tetragonal perovskite PbVO3 | r²SCAN+U | V/N: 14 Å3/atom [expt.: volume = 13.45 Å³/atom (90 K, diffraction)]
stannite-type Cu2CoSnSe4 | r²SCAN | formation energy per atom: -0.3 eV atom⁻¹
CsYZnTe3 [Cmcm] | HSE06, on r²SCAN+rVV10's cells | HSE06 gap pressure coefficient ∂E_g/∂p: -104.9 meV per GPa | dE_g/d(ln V) (HSE06): 2.27 eV
RbPdAuCl4 [Pnma] | r²SCAN | net spin moment: 0.0 μ_B/atom